DFT results

compound, symmetry, system, theory, remark, result, observed
Pb₂HfTiO₆, "P4mm, No. 99", -, PBE0, -, calculated Eg (direct) 4.716 eV, -
Ge₄Si₃C, "Cm, No. 8", biaxially strained by -3.6% in the (001) plane, GFN1-xTB (tight binding), -, DOS within ~0.2 eV of EF 0.214 states/eV per atom; elastic strain energy 22.17 meV atom⁻¹; half-trace of the in-plane stress tensor (compression negative) -4.670 GPa, -
MgHg₃S₂Se₂, "P3m1, No. 156", -, PET-OMAD-S (machine-learned potential), -, B0 52 GPa, -
TaWC₂, "P3m1, No. 156", -1.2% axial strain in the [11̄00] direction, DFT-PBE, -, DOS within ~0.2 eV of EF 0.613 states/eV per atom; Fermi-surface average of vF 3.489 10⁵ m/s; longitudinal stress in uniaxial tension (+) or compression (−) -1.237 GPa, -
Dy₂Cr₃Fe₁₄P₃, "R3̄m, No. 166", -, DFT-PBE, -, ΔHf -0.04 eV/atom, -
HoB2, P6/mmm, +2% biaxial strain in the (0001) plane, DFT-PBE, -, total magnetic moment per atom 1.26 μ_B/atom, "HoB2 (P6/mmm): net moment 3 μB/atom (in a field of 5 T, at 2 K, by magnetisation, on a single crystal)"
MoReS₂Se₂, "P3m1, No. 156", -, DFT-r2SCAN, -, DOS within ~0.2 eV of EF 0.468 states/eV per atom, -
TaAl3, Cmmm, -, DFT-r2SCAN, without LO-TO splitting, maximum zone-center phonon frequency (no LO-TO splitting) 361 cm-1, -
CaTlInN2, Cm, -, DFT-PBE, -, directional harmonic mean hole mass ⟨1/mh*⟩⁻¹ 0.532 mₑ, -
SiGe, "P3̄m1, No. 164", -, DFT-PBE, without LO-TO splitting, maximum zone-center phonon frequency (no LO-TO splitting) 469 cm-1, "Si0.5Ge0.5 (diamond-type random alloy, Fd-3m): highest zone-centre phonon 490 cm⁻¹ (film, 300 K, Raman scattering)"
NiCrO₄, "Cmcm, No. 63", -1% axial strain in the [100] direction, DFT-r2SCAN, -, total magnetic moment per atom 0.33 μ_B/atom, -
FeCr2O4, Fd-3m, -2% biaxial strain in the (001) plane, DFT-PBEsol, -, total magnetic moment per atom 0.28 μ_B/atom, "unstrained FeCr2O4 (spinel, Fd-3m): saturation moment per atom 0.12 μB (4.2 K, at 10 kOe)"
La2ScAlO6, P4/mmm, at 3 GPa, DFT-HSE06, -, calculated Eg (direct) 4.379 eV, -
Ba₃RuMn₂O₉, "R3m, No. 160", -, DFT-PBEsol, -, density ρ 6.587 g/cm³; mean nearest-neighbor separation 2.099 Å; cell length a 5.633 Å; lattice constant c 21.11 Å; average of the 6 shortest interatomic distances from the Ru site 1.972 Å, -
Pb₄SSe₃, "P4/mmm, No. 123", -3% axial strain in the [001] direction, GFN1-xTB (tight binding), -, softest optical mode frequency at q = 0 (negative if unstable) -93.51 cm-1, -
Ga₂Al₂As₃Bi, "Pm, No. 6", -1% axial strain in the [100] direction, DFT-PBE, -, atomic volume 25.8 Å^3/atom, -
CoNi₃GeSi₃, "Pm, No. 6", biaxially strained by +3% in the (010) plane, MACE-MPA-0 (machine-learned potential), -, atomic volume 12.5 Å^3/atom, -
theta-Al₂O₃, -, -, MACE-MPA-0 (machine-learned potential), -, energy relative to the R3̄c phase 9.42 meV atom⁻¹, -
KMnP, "P4/nmm, No. 129", under an applied pressure of 2 GPa, DFT (LDA), not the ground state, DOS within ~0.2 eV of EF 0.786 states/eV per atom; spin polarization near the Fermi level -33.72 %; largest atomic spin magnetic moment 1.571 Bohr magnetons, "KMnP (P4/nmm) at ambient pressure: ordered moment 3.96 μB (powder, for Mn, 12 K, neutron diffraction)"
Sr₂CaTi₂O₇, "I4mm, No. 107", +0.75% axial strain in the [001] direction, DFT-PBE, -, mean ε_trans -0.191 %, -
MnI₂, -, "ultrathin sheet, +1% uniaxial strain along the shortest lattice vector", DFT-PBE, -, total magnetic moment per atom 0.00 μ_B/atom, -
rock-salt AgBr, Fm-3m, at 3 GPa, GW (G0W0 from PBE), -, calculated band-gap energy 1.78 eV, "AgBr (Fm-3m) at ambient pressure: band gap 2.5 eV (powder, UV-vis diffuse reflectance)"
MgCdHF₃, "Cmcm, No. 63", -, SevenNet-0 (machine-learned potential), -, softest optical mode frequency at q = 0 (negative if unstable) 71.56 cm-1, -
Ni₃In₅Al, "P3m1, No. 156", -, MACE-MPA-0 (machine-learned potential), -, ΔHf -0.15 eV/atom, -